Crystal; Symmetry; Case; Theory; Result; experiment
Nb₂S₅; P2/m; -; PBEsol; density of states within about 0.2 eV of the Fermi level 0.580 states/eV per atom; -
GeSi₁₁; Cm; -; PBE; "density 2.554 g/cm³; mean distance to the nearest neighbour 2.370 Å; lattice constant a 16.91 Å; lattice constant b 3.882 Å; lattice constant c 7.764 Å; β of the conventional cell 103.3 °"; -
SSe₃TeZn₅; Imm2; ε_biax = -0.8% in the (001) plane; PBE; "energy relative to the unstrained cell 0.713 meV/atom; mean in-plane stress, positive in tension -0.605 GPa"; -
zirconium silicate (ZrSiO₄); P4/nbm; -; PBEsol; volume 9.7 Å³/atom; ZrSiO4 (I41/amd): volume 10.91 Å³/atom (diffraction)
RuIn2; Fddd; -; PBEsol; computed band gap 0.00 eV; -
CrHfN₃Nb; P3m1; uniaxial strain ε = +2% along [0001]; PBEsol; "lattice constant a 3.076 Å; lattice constant c 7.465 Å; density 9.921 g/cm³; mean distance to the nearest neighbour 2.142 Å; shortest distance from N to its first shell of neighbours 2.059 Å; longest distance from N to its first shell of neighbours 2.228 Å"; -
iron platinum (FePt); R3̄m; non-spin-polarized; LDA; density of states within about 0.4 eV of the Fermi level 1.857 states/eV per atom; -
Cu₂O₄SnZn; P4mm; P = 3 GPa; PBE+D3(BJ); volume 12.8 Å³/atom; -